Crystal  Space group  Case  Theory  Remark  Result  lab value
InMn2Y  R3m  -  DFT (r2SCAN)  doubtful: it relaxed to a cell whose proportions differ from the given one's by over 8%  volume 22.7 Å^3/atom  -
Cd4RbP2As  P4/mmm  -  DFT-LDA  -  lowest zone-center optical phonon frequency (negative if imaginary) 41.52 cm⁻¹  -
CuSr2Ba2  P4/mmm  -  DFT-LDA  -  formation energy from the elements 0.04 eV per atom  -
NbAuF6  Fm-3m  -  DFT (r2SCAN)  -  calculated Eg (direct) 2.446 eV  -
WNbC  P4/nmm  -  DFT (r2SCAN)  -  bulk resistivity at room temperature 28.9 μΩ-cm  -
ScBr2Cl  P1  -  r2SCAN+D3(BJ)  doubtful  electron band mass 2.73 m0  -
Zn3MgS2Te2  Pm  -  PET-OMAD-S (machine-learned potential)  -  bulk modulus B0 54 GPa  -
MgHg2Zn3Te6  P3m1  -  DFT (r2SCAN)  without LO-TO splitting  highest-frequency Γ mode without LO–TO splitting 275 cm⁻¹  -
AlCuNi2  P4/mmm  -  MS-B86bl  -  density of states within about 0.2 eV of the Fermi energy 0.277 states/eV per atom; average vF 4.175 10⁵ m/s  -
GaMgLi2  Fm-3m  -  BEEF-vdW  -  density of states within about 0.2 eV of the Fermi energy 0.309 states/eV per atom; average vF 9.523 10⁵ m/s; orientationally averaged unscreened plasma frequency 6.640 eV; bulk resistivity × MFP, directional mean 10.76 10⁻¹⁶ Ω m²  -
NbZr2  P6/mmm  -  r2SCAN+SOC  -  density of states within about 0.2 eV of the Fermi energy 1.216 states/eV per atom  -
silicon phosphide (SiP)  P-3m1  -  hybrid DFT (HSE06)  -  calculated VBM–CBM gap 1.10 eV  SiP (Cmc21): band gap = 1.71 eV
Al4In4P3As5  Cm  -  MACE-MPA-0 (machine-learned potential)  -  bulk modulus B0 70 GPa  -
GaIn3Se2S2  Cm  -  DFT-LDA  -  volume 23.1 Å^3/atom  -
AlPt2Ni2  C2/m  -  DFT (PBEsol)  -  volume 12.9 Å^3/atom  -
MgH4O2I2  C2/m  -  SevenNet-l3i5 (machine-learned potential)  -  arithmetic mean of the Voigt and Reuss shear moduli 3.54 GPa; Young's modulus (Voigt–Reuss–Hill average) 9.94 GPa; Voigt-Reuss-Hill Poisson ratio ν_VRH 0.405; aggregate compressional wave velocity VP 2.743 km s⁻¹; shear sound speed (polycrystalline) 1.098 km s⁻¹; Debye temperature (elastic) 137.0 K  -
1T-hafnium diselenide  P-3m1  strained +3% in shear between [1-100] and [0001]  MACE-MPA-0+D3(BJ) (machine-learned potential)  without LO-TO splitting  highest-frequency Γ mode without LO–TO splitting 213 cm⁻¹  -
Li3F2Cl  P-3m1  -  hybrid DFT (HSE06)  -  calculated VBM–CBM gap 6.13 eV  -
SnIn  P4/mmm  -  DFT-LDA  -  volume 25.1 Å^3/atom  -
L12 Rh3Sc  -  -  SCAN  -  density of states within about 0.2 eV of the Fermi energy 0.859 states/eV per atom; average vF 4.236 10⁵ m/s  -
Hg4STe3  R3m  -  PET-OMat-S (machine-learned potential)  -  arithmetic mean of the Voigt and Reuss shear moduli 13.61 GPa; Young's modulus (Voigt–Reuss–Hill average) 36.19 GPa; C11 57.27 GPa; C12 24.43 GPa; C13 23.63 GPa; C33 60.89 GPa  -
InScYN3  I4mm  +0.8% (001) biaxial strain  DFT (r2SCAN)  -  lattice strain perpendicular to the (001) planes -0.642 %  -
InAu3Sb2  I4/mmm  -  DFT (r2SCAN)  -  formation energy from the elements -0.10 eV per atom  -
K2NiF4-type strontium orthotitanate  -  strained +2.25% in shear between [001] and [110]  hybrid DFT (HSE06)  -  calculated VBM–CBM gap 3.49 eV  unstrained Sr2TiO4 (Ruddlesden-Popper n=1 layered perovskite, tetragonal, I4/mmm): band gap = 3.33 eV (powder, UV-Vis diffuse reflectance)
CdMgSe2  P4/mmm  -  DFT (PBEsol)  -  volume 21.4 Å^3/atom  -
Pb3Ge5  Amm2  +2.25% (010) biaxial strain  DFT-LDA  -  density of states within about 0.2 eV of the Fermi energy 0.162 states/eV per atom; E_strained − E_unstrained 8.426 meV per atom; average in-plane stress (tensile positive) 2.025 GPa  -
Ag3Ga  P-6m2  -  MS-PBEl  -  volume 16.9 Å^3/atom  -
ZnMgNa2Sb2  P-4m2  -  PET-OMAD-S (machine-learned potential)  -  maximum zone-centre phonon frequency ω_max of the modelled cell 245.4 cm⁻¹  -
SiGe  P-6m2  at 1.5 GPa  GFN1-xTB (tight binding)  -  calculated Eg (direct) 1.163 eV  -
MgRaPH  P3m1  -0.5% (0001) biaxial strain  HSEsol  -  calculated Eg (direct) 3.029 eV; E_strained − E_unstrained 0.660 meV per atom; average in-plane stress (tensile positive) -0.624 GPa  -
AlInPd2Pt2Ti2  P-4m2  -  MACE-MPA-0 (machine-learned potential)  doubtful: it relaxed to a cell whose proportions differ from the given one's by over 8%  arithmetic mean of the Voigt and Reuss shear moduli 41.89 GPa; Young's modulus (Voigt–Reuss–Hill average) 115.0 GPa; C11 208.2 GPa; C12 88.69 GPa; C13 146.2 GPa; C33 192.0 GPa  -
Rb2AuAgTe2  C2/m  -  r2SCAN+D4  -  direction-averaged hole mass mh (harmonic mean) 0.835 m0  -